When unstrained Si (phase not stated) is measured, the band gap is 1.12 eV (298 K, indirect, bulk). At the GFN1-xTB (tight binding) level, silicon (C2/m, no. 12) (+1.2% uniaxial strain along [100]) shows a computed band gap of 0.5 eV.

At the PBE level, GeZrTa2O8 (P-4m2, no. 115) shows a heat of formation of -2.5 eV per atom.

At the PBEsol level, monoclinic lithium sulfate (-0.75% uniaxial strain along [010]) (remark: doubtful) shows a hole effective mass (harmonic mean over directions) of 6.293 m₀.

At the PBE level, InOF (Fddd) (+1.5% biaxial strain in the (010) plane) shows a computed smallest direct gap of 1.241 eV.

At the PBEsol level, B2 PtAl (Pm-3m) shows a mean atomic volume of 14 Å³/atom.

According to LDA, Hf2V3N5 (I4/mmm) (on the lattice of Hf2Zr3N5) has a DOS within ~0.2 eV of EF of 0.850 states/eV per atom.

At the PBE+rVV10L level, Sr2HfTiO6 (P4mm, no. 99) shows a mean atomic volume of 13 Å³/atom.

At the PBE+U level, Gd3Rh5B2 (P4/mbm, no. 127) shows a heat of formation of -0.7 eV per atom.

At the PBEsol level, Pt3NiGeSi3 (Pm, no. 6) (at 16 GPa) shows a cell parameter a of 5.336 Å, a lattice constant b of 3.489 Å, a lattice constant c of 5.797 Å, a ρ_calc of 12.32 g/cc and an average nearest-neighbor distance of 2.340 Å.

In the lab, CdAg (Pm-3m) shows a volume of 18.46 Å³/atom (diffraction). At the SevenNet-l3i5 (machine-learned potential) level, CdAg (Pm-3m) shows a mean atomic volume of 20 Å³/atom.

According to PBEsol, a nanosheet of ZrSnS4 (+2.4% uniaxial strain in its plane, at right angles to a shortest lattice vector, other dimensions held) (remark: without LO-TO splitting) has a maximum zone-center phonon frequency (no LO-TO splitting) of 339 cm⁻¹.

At the r2SCAN level, Ti3VO8 (C222, no. 21) shows a mean atomic volume of 11 Å³/atom.

In experiments on unstrained Mg (P63/mmc), the volume is 23.79 Å³/atom (diffraction). At the EAM (force field) level, hcp magnesium (-1% biaxial strain in the (0001) plane) shows a mean atomic volume of 22 Å³/atom.

According to rev-vdW-DF2, SrCaRu2O6 (Amm2, no. 38) has a DOS within ~0.2 eV of EF of 0.651 states/eV per atom.

According to PBE+U, ScV3FeO8 (Cmc21, no. 36) has a largest local magnetic moment (spin contribution) of 4.220 μB.

According to PBE, ilmenite potassium metaantimonate has an electron effective mass m* of 0.45 m₀.

At the MS2 level, NiAl4 (C2/m, no. 12) (at 15 GPa) shows a DOS within ~0.2 eV of EF of 0.329 states/eV per atom.

At the PBEsol+U level, HfTiSi2N4O2 (P1, no. 1) shows a computed smallest direct gap of 2.704 eV.

At the LDA level, HfSSe (P3m1, no. 156) shows a C33 of 59.24 GPa and a C44 of 18.17 GPa.

Experimentally, CuZn (Pm-3m) has a bulk modulus of 116.2 GPa (from measured elastic constants). According to PBEsol, B2 CuZn (remark: doubtful) has a bulk modulus B0 of 137 GPa.

At the GW (G₀W₀@PBEsol) level, GeSi7 (Cm, no. 8) (started as P1) shows a computed band gap of 1.0 eV.

At the PBE level, LaZnGa (P-6m2, no. 187) shows a computed band gap of 0.0 eV.

Measurements on Sr2InTaO6 (I4/m) find a volume of 13.68 Å³/atom (diffraction). At the r2SCAN level, Sr2InTaO6 (I4/m, no. 87) shows a mean atomic volume of 14 Å³/atom.

According to MACE-MPA-0 (machine-learned potential), a nanosheet of SnGeSe2 (+2% uniaxial strain along a shortest lattice vector) (remark: without LO-TO splitting) has a maximum zone-center phonon frequency (no LO-TO splitting) of 215 cm⁻¹.

At the PET-OMat-S+D3(BJ) (machine-learned potential) level, Ga4TeSe2S (P3m1, no. 156) shows a C44 of 8.43 GPa and a VRH Poisson's ratio of 0.258.

According to PBE0, InGaPSb (R3m, no. 160) (+1.5% biaxial strain in the (0001) plane) has a computed smallest direct gap of 1.250 eV.

Measurements on BN (hexagonal (layered), P63/mmc) find a smallest direct gap of 6.42 eV (film, 300 K, photocurrent excitation spectroscopy). According to LDA, c-boron nitride has a computed smallest direct gap of 8.819 eV.

At the rSCAN level, a sheet of NiO (on the lattice of CuO) shows a DOS within ~0.4 eV of EF of 0.607 states/eV per atom, a spin polarisation near the Fermi level of -53.40 % and a largest local magnetic moment (spin contribution) of 1.109 μB.

At the LDA level, PtPd3GeSi3 (Pm, no. 6) shows a heat of formation of -0.6 eV per atom.

According to PET-OMAD-S (machine-learned potential), WP (P-6m2) has a lowest zone-center optical phonon frequency (negative if imaginary) of 394.7 cm⁻¹.

At the PBE+D3(BJ) level, ZrSnS3Se (P3m1, no. 156) (-3.6% biaxial strain in the (0001) plane) shows a strain perpendicular to the (0001) plane of 1.899 %.

According to PBE, Ti2MoPt (Fm-3m, no. 225) has a mean atomic volume of 16 Å³/atom.